Computed values

At the HSE level, 14H polytype of I2Pb (remark: doubtful: it includes the strain energy of another functional's geometry) shows a formation energy of -0.80 eV/atom. Experiment gives I2Pb (P-3m1) a formation enthalpy of -175.5 kJ/mol, or -0.6063 eV/atom (standard enthalpy quoted from a thermochemical table).
According to r²SCAN, AlCo5 (P-62m, hexagonal) (remark: doubtful) has a formation energy of -0.10 eV/atom.
According to mBEEF, B2Hf3 (P4/mbm, tetragonal) has a formation energy of -0.44 eV/atom.
At the HSE level, RbCuO2 (Cmcm) shows a formation energy of -0.94 eV/atom.
According to r2SCAN+rVV10, MgNiSi (Pnma, orthorhombic) has a formation energy of -0.43 eV/atom.
According to MACE-MPA-0 (machine-learned potential), Mg4TaNbO9 (P3c1) has a formation energy of -2.92 eV/atom.
According to r2SCAN+rVV10, Ni3Zn2Zr (P-3m1, trigonal) has a formation energy of -0.32 eV/atom.
At the r²SCAN level, Ba3In7Mg2 (R-3m, rhombohedral) shows a formation energy of -0.48 eV/atom.
According to PET-OMat-S (machine-learned potential), Al3Hf3PdRh2 (P-62m, hexagonal) has a formation energy of -0.82 eV/atom.
At the rev-vdW-DF2 level, alpha-La2O9W2 (remark: doubtful: it includes the strain energy of another functional's geometry) shows a formation energy of -2.96 eV/atom. In the lab, it shows a formation enthalpy of -3707 kJ/mol.
According to r2SCAN+SOC, Ir5Ru4V4 (I4/m, tetragonal) (remark: doubtful: it includes the strain energy of another functional's geometry) has a formation energy of -0.35 eV/atom.
At the r²SCAN level, Co3Al4 (R-3m) shows a formation energy of -0.41 eV/atom.
According to r²SCAN, Sc6Se5S (C2/m) has a formation energy of -1.90 eV/atom.
At the SG4 level, Ca2SrZn9 (R-3m, rhombohedral) shows a formation energy of -0.22 eV/atom.
According to r²SCAN, Rb2RhCo2S4 (Fmmm) has a formation energy of -0.86 eV/atom.
According to HSE, Fe2PdTi3 (P4/mmm, tetragonal) (remark: doubtful: it includes the strain energy of another functional's geometry) has a formation energy of -0.17 eV/atom.
At the HSE level, ZrFeNiSi2 (I-4m2) (remark: doubtful: it includes the strain energy of another functional's geometry) shows a formation energy of -0.55 eV/atom.
According to r2SCAN+rVV10, AuPdSi2Sr (I-4m2, tetragonal) (remark: doubtful: it includes the strain energy of another functional's geometry) has a formation energy of -0.65 eV/atom.
According to SevenNet-0+D3(BJ) (machine-learned potential), an atomically thin sheet of MgO8Sn7 (Amm2, orthorhombic) (1L nanosheet) has a formation energy of -1.41 eV/atom.
According to PET-OMat-S (machine-learned potential), MgPb3S2SeTe (I4mm, tetragonal) has a formation energy of -0.61 eV/atom.
At the N12 level, Ir5MoTi4 (P4/mmm, tetragonal) (remark: doubtful: it includes the strain energy of another functional's geometry) shows a formation energy of -0.69 eV/atom.
At the SevenNet-0 (machine-learned potential) level, ordered GdPd2Si0.5Ge1.5 (Amm2, orthorhombic) shows a formation energy of -0.87 eV/atom.
At the GGA-PBEsol level, C4FeSc3 (Immm, orthorhombic) shows a formation energy of -0.54 eV/atom.
At the r2SCAN+D3(BJ) level, Sc6Zn2Cd3Si (Amm2) shows a formation energy of -0.42 eV/atom.
According to HSE, Ag6Se8SnZr (Amm2, orthorhombic) has a formation energy of -0.37 eV/atom.
At the WC level, Ag3FSe3Te (R3m, rhombohedral) (remark: doubtful: it includes the strain energy of another functional's geometry) shows a formation energy of -0.20 eV/atom.
At the rev-vdW-DF2 level, AlCo2Zr (Pm-3m, cubic) (remark: doubtful: it includes the strain energy of another functional's geometry) shows a formation energy of -0.45 eV/atom.
At the HSE level, Y2PTe (R-3m) shows a formation energy of -1.81 eV/atom.
At the SevenNet-l3i5 (machine-learned potential) level, a sheet of HfV2SnS8 (Pm) (1 layer) (remark: doubtful: it includes the strain energy of another functional's geometry) shows a formation energy of -0.87 eV/atom.
According to r2SCAN+SOC, AgAu2CuSn2 (Cmme, orthorhombic) (remark: doubtful: it includes the strain energy of another functional's geometry) has a formation energy of -0.05 eV/atom.
According to HSE, AlGaMgSSe2Te (P1, triclinic) has a formation energy of -0.96 eV/atom.
At the r2SCAN+rVV10 level, TaNb3C2 (Pmn21) shows a formation energy of -0.66 eV/atom.